Simulation summary

compound  symmetry  case  theory  remark  result  lab value
TlBa₂NbO₆  Fm3̄m  -  r2SCAN  -  computed least direct gap 2.89 eV  -
ordered ZnSn₀.₅Si₀.₅As₂  I4̄2m  -  HSE06+D3  -  volume 22.4 Å³/atom  -
Mg₄As₂Te  R3̄m  H interstitial  r2SCAN, against HSE06's band edges  -  defect's donor level, below the conduction-band bottom 0.59 eV; defect's acceptor level, above the valence-band top 0.75 eV; defect's deepest level, from the nearer band edge 0.59 eV; formation energy of interstitial H⁺ at the valence-band top 1.17 eV  -
Hg3ZnS4  I-42m  -  the study of doping limits (r2SCAN, against HSE06's band edges)  -  p-type doping limit above the valence-band top 0.20 eV; n-type doping limit below the conduction-band bottom -0.67 eV  -
FeNiP₆  Pn3̄  He interstitial  r2SCAN  -  binding energy of one added He atom -0.24 eV; volume that one added He atom takes up 1.0 Å³; change of the cell's net moment with one He atom added 0.00 μB  -
ScVSi  P4/nmm  (001) face  r2SCAN  -  work function 2.79 eV  -
MnFe₄Ga  P1̄  (12̄2) face  r2SCAN  -  surface energy 2.03 J/m2  -
SnGe₆As  P3̄m1  -  r2SCAN+rVV10, with faces that a learned potential relaxed and DFT didn't  -  formation energy of a 5 nm particle, from slabs that a learned potential relaxed and DFT didn't 0.142 eV per atom  -
AgAlS2  Pmc21  -  HSE06  -  computed band gap 2.87 eV  AgAlS2 (I-42d): band gap 3.13 eV (single crystal, room-temperature gap)
Mg₄Rh₆PtAs₆  Im3̄m  -  r2SCAN  -  formation energy -0.68 eV/atom  -
Sc16Ge11Se  P-4  -  r2SCAN  -  shear modulus 51 GPa; Young's modulus 127 GPa  -
BeSb₂  C2/c  -  HSE06  -  computed least direct gap 0.71 eV; computed band gap with spin-orbit coupling 0.40 eV  -
Sr₄PdO₅  I4/m  -  r2SCAN  -  largest atomic moment 1.12 μB; magnetisation 0.00 T; lead of parallel spins over the best other order -137 meV per magnetic atom  -
rubidium dititanate  C2/m  -  r2SCAN+U  -  net magnetic moment 0.00 μB/atom  -
NaLi4Cu5Te5  I-4  -  r2SCAN+rVV10  -  volume 19.1 Å³/atom  -
BeSiAs2  P-4m2  -  HSE06  -  computed band gap 1.30 eV  -
Mg3ZnN  Pm-3m  -  r2SCAN+rVV10  -  elongation of the equilibrium shape 1; flatness of the equilibrium shape 1; share of the equilibrium shape on its main form of face 72 %; mean surface energy of the equilibrium shape 1.04 J/m²; formation energy of a 5 nm particle -0.258 eV per atom  -
Lu₂HgO₄  C2/m  -  r2SCAN  -  volume 14.0 Å³/atom  -
Sr5N3  Cmcm  -  r2SCAN+rVV10  -  volume 25.8 Å³/atom  -
bismuth trioxide  I2₁3  no spin  r2SCAN  -  density 8.54 g/cm³; cohesive energy 3.81 eV/atom  Bi2O3 (P21/c): cohesive energy 3.61 eV per atom (heats of formation); Bi2O3 (α, P21/c): density 9.2 g/cm³ (directly measured density)
33R-silicon carbide  -  -  a calculation of effective masses (r2SCAN on HSE06's structure, without spin-orbit coupling)  -  density-of-states mass of the electrons 1.70 mₑ; density-of-states mass of the holes 2.08 mₑ; mean hole mass 1.54 mₑ; electrons' least distance to the next band, among the states near their edge 0.36 eV; electron mass in the lightest direction 0.36 mₑ; electron mass in the heaviest direction 46.93 mₑ  SiC (6H, P63mc): hole mass 1 m_e, electron mass 0.61 m_e
Zr₃O  P321  -  r2SCAN  -  formation energy -1.46 eV/atom  -
Pd₇InBi₁₃  R3  -  r2SCAN  -  computed band gap 0.00 eV  -
MgAl₂Te₄  I4̄2m  (101) face  r2SCAN+rVV10  -  surface energy 0.51 J/m2  -
SrO3  Aea2  -  HSE06  -  computed least direct gap 4.48 eV  -
Ba23HgSb8(BO3)8  P3m1  (10-13) surface  r2SCAN  may be polar  surface energy 0.65 J/m2  -
InTaSe₃  Pnma  -  HSE06  -  computed band gap 0.41 eV  -
AgAlSnSe₄  I4̄  Be incorporated on the Al sublattice  the study of a defect (r2SCAN, against HSE06's band edges)  -  defect's formation energy in mid-gap, under the growth that favours it 0.40 eV  -
Cu₂Be₃O₅  I4̄m2  -  r2SCAN+U  -  density 4.67 g/cm³; energy above competing phases 31 meV/atom  -
Cu₆Ge₄Si₆P₁₂S  I4̄3m  -  r2SCAN+rVV10  -  net magnetic moment 0.00 μB/atom  -
K2Si4O9  P63/m  -  HSEsol  -  computed band gap 6.63 eV  -
Rb₈Zn₁₁GeS₁₆  C2  Li incorporated on the Zn sublattice  the study of a defect (r2SCAN, against HSE06's band edges, with one trapped carrier's self-interaction removed)  -  dopant's formation energy in mid-gap -0.21 eV  -